We ran DFT-PBEsol on ErGa2 (space group P6/mmm, no. 191) (-0.5% biaxial strain in the (10-10) plane) and found that its cell parameter along the c axis is 3.510 Å, its mass density is 8.798 g/cc, its mean nearest-neighbour distance is 2.699 Å, its minimum first-shell coordination distance d_min of Ga is 2.516 Å, its distance from gallium to the furthest atom in its first coordination sphere is 2.527 Å and its strain along the (10-10) plane normal is 0.262 %. As measured, unstrained ErGa2 (P6/mmm) has a = 4.23, c = 4 Å (diffraction). We ran DFT-PBE on InNi6Sn (space group P4/mmm, no. 123) and found that its volume is 13.0 A^3/atom.